First-principles data

| Compound | Space group | System | Method | Mean atomic volume [A^3/atom] | experiment |
|---|---|---|---|---|---|
| monoclinic B<sub>2</sub>SbAs | No. 8 | +1% [100] uniaxial strain | PET-OMAD-S (machine-learned potential) | 15.7 | - |
| orthorhombic GaAlBi<sub>2</sub> | No. 40 | - | PET-OMAD-S (machine-learned potential) | 31.9 | - |
| Na₃AuTe₂ | I4₁32, #214 | +1.2% uniaxial strain along [111] | MACE-MPA-0 (machine-learned potential) | 31.3 | - |
| scheelite-type barium tungstate | - | biaxial ε<sub>∥</sub> = -2%, (100) plane | HSE | 16.6 | - |
| cubic ZnCoAl<sub>4</sub>O<sub>8</sub> | No. 216 | - | PET-OMat-S (machine-learned potential) | 9.8 | - |
| Ag2HfSO6 | Fm-3m | - | HSE | 10.4 | - |
| Zr2W2N3 | C2/m | -0.8% uniaxial strain along [100] | GGA-PBEsol | 12.1 | - |
| tetragonal chromium mononitride (CrN) | No. 139 | - | CHGNet 0.3.0 (machine-learned potential) | 9.0 | CrN (Fm-3m): volume 8.92 Å³/atom (diffraction) |
| orthorhombic Al<sub>8</sub>N<sub>2</sub>P<sub>4</sub>SbAs | No. 42 | - | GGA-PBEsol | 18.4 | - |
| tetragonal AgAlTiSe<sub>4</sub> | No. 82 | - | HSE | 26.7 | - |
| CrMn2Cl6 | C2/m | - | r2SCAN+rVV10 | 22.4 | - |
| rhombohedral Cd<sub>5</sub>Se<sub>4</sub>Te | No. 160 | biaxial ε<sub>∥</sub> = +1%, (11-20) plane | PET-MAD-S 1.6 (machine-learned potential) | 30.4 | - |
| tetragonal CsRbSnI<sub>6</sub> | No. 129 | - | PET-OMat-S (machine-learned potential) | 47.7 | - |
| monoclinic C<sub>5</sub>H<sub>4</sub>N<sub>2</sub>O<sub>2</sub> | No. 11 | at 1 GPa | r2SCAN+rVV10 | 8.9 | C5H4N2O2 (P21/m) at ambient pressure: volume 10.17 Å³/atom (293 K, diffraction) |
| tetragonal V<sub>7</sub>Ir | No. 139 | - | r²SCAN | 13.2 | - |
| orthorhombic Ru<sub>3</sub>Ni | No. 44 | - | HSE03 | 12.6 | - |